DFT results

formula, symmetry, functional, ε∞ (r2SCAN), lab value
Ga2 Se2 Te1, "I41md, No. 109", r2SCAN, 6.43, -
Be3 O10 Sc2 Si1 Sr2, "R3m, No. 160", r2SCAN, 3.45, -
Au1 Cs2 In5 Rb6 Tl6, "R-3, No. 148", r2SCAN, 10.92, -
M-fergusonite LuNbO4, -, r2SCAN, 4.62, -
perovskite CaTiO3, "Pnma, No. 62", r2SCAN, 5.64, electronic permittivity = 6 (from n squared)
tetragonal TlInSe2, -, r2SCAN, 8.43, -
In1 O4 V1, "I41/a, No. 88", r2SCAN, 5.31, -
AlPO4, Cmcm, r2SCAN, 2.81, "AlPO4 (P3221): electronic permittivity = 2.32 (in the basal plane, optical value quoted from Weber's handbook)"
In1 O4 Pa1, "C2/c, No. 15", r2SCAN, 5.19, -
ilmenite MgSnO3, -, r2SCAN, 3.54, -
Br1 I1 Zr1, "P31m, No. 157", r2SCAN, 6.47, -
defect chalcopyrite CdGa2Se4, -, r2SCAN, 6.62, electronic permittivity = 6.2 (along c)
As1 Ba3 Bi1, "Pnma, No. 62", r2SCAN, 8.02, -
P2 Pt1 S6, "C2/m, No. 12", r2SCAN, 6.02, -
KTlBr4, I41/a, r2SCAN, 3.51, -
Li3 Rb1 S4 Ti1, "P-43m, No. 215", r2SCAN, 3.22, -
As1 Sb1 Se1 Te2, "C2/m, No. 12", r2SCAN, 22.87, -
Ba1 Hf1 Se3, "Pnma, No. 62", r2SCAN, 7.35, -
β-BeO, -, r2SCAN, 2.88, BeO (P63mc): electronic permittivity = 3 (optical dielectric constant)
zircon-type ScAsO4, "I41/amd, No. 141", r2SCAN, 3.84, -
Ga1 Li3 P2, "Cmce, No. 64", r2SCAN, 7.16, -
post-titanite CaGe2O5, -, r2SCAN, 3.66, -
B2 Ca3 O6, "R-3c, No. 167", r2SCAN, 3.01, -
Bi2 O3, "R-3c, No. 167", r2SCAN, 6.31, -
SrY2O4, P-6, r2SCAN, 3.88, -
ilmenite-type TiSnO3, R-3, r2SCAN, 5.23, -
F3 Sc1, "P3121, No. 152", r2SCAN, 2.45, -
Na1 O3 Sb1, "C2/c, No. 15", r2SCAN, 2.99, -
HgTaF6, P-1, r2SCAN, 2.40, -
Ca2 O4 Si1, "Cm, No. 8", r2SCAN, 3.00, -
Mg1 Se1, "I41md, No. 109", r2SCAN, 3.61, "Mg1 Se1 (rock-salt, Fm-3m): electronic permittivity = 5.95"
Mg3 Mo1 N4, "Fmm2, No. 42", r2SCAN, 7.60, -